First-principles data

crystal; space group; system; observed; theory; remark; result
VMo₇; P4/mmm, tetragonal; Cr_{Mo} center (site 2 of 4), 1-in-28 replacement; -; MACE-MPA-0 (machine-learned potential); -; substitution energy 0.31 eV
Hf₂S; P6₃/mmc, hexagonal; -; -; r2SCAN meta-GGA; -; density of states within about 0.4 eV of the Fermi energy 0.427 states/eV per atom
(100) HfNi₇As₂ surface; I4/mmm, tetragonal; 7.4 Å slab; -; HSE06 hybrid DFT; -; vacuum work function 4.48 eV
(110) Mg₃HfNi₄ surface; P4/mmm, tetragonal; 8.7 Å slab; -; HISS; -; vacuum work function 3.91 eV
(001) Ru₅PdGa₆ surface; Immm, orthorhombic; 6.4 Å slab; -; r2SCAN+rVV10+SOC; doubtful: it includes the strain energy of another functional's geometry; E_surf 2.18 J/m^2
Ba₄Ga₆Al₈SiGe; I4̄2m, tetragonal; -; -; SG4; doubtful; density of states within about 0.4 eV of the Fermi energy 0.238 states/eV per atom
ZrNbCo4; F-43m; neutral Nb vacancy, 24-atom cell; -; PBEsol+DMFT; -; "largest persistent d-electron local moment in the paramagnet 0.420 μB; largest unscreened (instantaneous) d-shell local moment 1.770 μB"
WSi3C4; Cm; (010) surface, 4.6 Å film; -; PET-OMAD-S (machine-learned potential); -; E_surf 2.23 J/m^2
Y₃LuSi₄; Cm, monoclinic; -; -; BLYP; doubtful: it includes the strain energy of another functional's geometry; YSi–LuSi mixing energy (Cmcm endmembers as reference) 4.716 meV per atom
HfTi5N4O6; Cm; Ge substituting for Ti (site 2 of 5), 1 in 15; -; r2SCAN+rVV10; -; substitution energy 4.97 eV
(101̄0) SrTe surface; P6₃/mmc, hexagonal; 4.0 Å slab; -; PBEsol+D3(BJ); -; E_surf 0.73 J/m^2
TaNi₃; P6₃/mmc, hexagonal; Nb_{Ta} center, 1-in-6 replacement; -; r2SCAN+SOC; -; substitution energy 0.24 eV
TiTa₅Pt₂; P4̄m2, tetragonal; -; -; HSE06 hybrid DFT; -; bulk modulus B 235 GPa
Ag₄Cu; I4/mmm, tetragonal; Zn_{Ag} center (next to 8 Ag and 4 Cu), 1-in-20 replacement; -; MS1; -; density of states within about 0.4 eV of the Fermi energy 0.252 states/eV per atom
Ni₃Cu; I4/mmm, tetragonal; neutral V_{Ni} center (site 3 of 3), 32-site supercell, μ_Ni at the Ni-rich limit; -; MACE-MPA-0 (machine-learned potential); -; ΔEf 1.38 eV
PtCu₂Ni₄; P1̄, triclinic; -; -; r2SCAN meta-GGA; -; "mass per unit volume 11.44 g/cm^3; average nearest-neighbor distance 2.491 angstrom; unit cell dimension a 4.380 angstrom; lattice parameter b 4.386 angstrom; unit cell dimension c 4.417 angstrom; Ni–neighbour distance averaged over the 12 closest atoms 2.532 angstrom"
chalcopyrite MgSiP₂; -; Br_{P} center, 1-in-32 replacement; undoped MgSiP2 (chalcopyrite, I-42d): band gap = 2.34 eV (UV-vis-NIR transmittance); DFT (PBEsol); -; "calculated maximum gap around the Fermi energy 1.019 eV; calculated HOMO-LUMO gap 0.056 eV"
α-Y₂NCl₃; -; S_{Cl} center (3-fold site), 1-in-12 replacement; -; RS-DDH; -; "calculated maximum gap around the Fermi energy 2.859 eV; calculated HOMO-LUMO gap 2.300 eV; net spin magnetic moment per cell 1 μB; largest local spin magnetic moment μ_spin 0.518 μB"
BaCa2Au2; Cmc21; neutral Ca vacancy (4-fold site), 30-atom cell; -; r2SCAN meta-GGA; -; "average outward displacement of the defect's nearest neighbors 0.308 angstrom; max. displacement of host atoms 0.549 angstrom"
zircon GdVO₄; -; Si_{O} center, 12.5% Si doping; -; PBEsol+SOC; -; "net spin magnetic moment per cell 15.91 μB; largest local spin magnetic moment μ_spin 6.743 μB; maximum absolute local orbital moment 0.041 μB"
(010) MgHgZnTe₃ surface; Cm, monoclinic; 6.7 Å slab; -; PBEsol+D3; -; conduction band minimum below the vacuum level 3.69 eV
HgZnSe₂; Pna2₁, orthorhombic; -; -; r2SCAN+D4; -; cell volume per atom 25.6 Å^3/atom
rhombohedral KO3I; R3m; (11-20) surface, 9.2 Å film; -; r2SCAN meta-GGA; -; conduction band minimum below the vacuum level 2.75 eV
Li₃Zn₅Ag₆; Amm2, orthorhombic; -; -; DFT-LDA; -; density of states within about 0.4 eV of the Fermi energy 0.284 states/eV per atom
Ir3Ga2Al; P4/mmm; -; -; PET-MAD-S 1.6 (machine-learned potential); -; "stiffness matrix element C44 100.2 GPa; Voigt-Reuss-Hill Poisson ratio ν_VRH 0.318; polycrystalline longitudinal sound velocity 4.613 km s⁻¹; polycrystalline transverse sound velocity 2.385 km s⁻¹; ΘD (elastic) 332.1 K"
Y₂Ir₃PtSi₄; C222, orthorhombic; As_{Si} center (site 3 of 3), 1-in-12 replacement; -; r2SCAN+SOC; doubtful: it includes the strain energy of another functional's geometry; substitution energy 0.82 eV
In2Ga2S3Se; -; sheet; -; DFT (PBEsol); doubtful; ionization potential 6.31 eV
Sn4GeS5Se5; -; neutral S vacancy (site 1 of 5) in a sheet, 30-atom cell; -; HSE06 hybrid DFT; -; "calculated maximum gap around the Fermi energy 0.335 eV; calculated HOMO-LUMO gap 0.000 eV"
MgPt3; Pm-3m; (111) surface, 4.5 Å film; -; SCAN+rVV10; doubtful; density of states within about 0.2 eV of the Fermi energy 0.920 states/eV per atom
Sr₃CaAu₈Al₄; Imm2, orthorhombic; -; -; r2SCAN meta-GGA; -; "density of states within about 0.4 eV of the Fermi energy 0.412 states/eV per atom; CaAu₂Al–SrAu₂Al mixing energy (P63/mmc endmembers as reference) 7.754 meV per atom"
Zr₄AlAs; P4/mcc, tetragonal; -; -; HSE06 hybrid DFT; -; calculated E_gap 0.00 eV
Zr2ZnSi; Amm2; (010) surface, 7.6 Å film; -; vdW-DF3-opt2; doubtful: it includes the strain energy of another functional's geometry; E_surf 2.30 J/m^2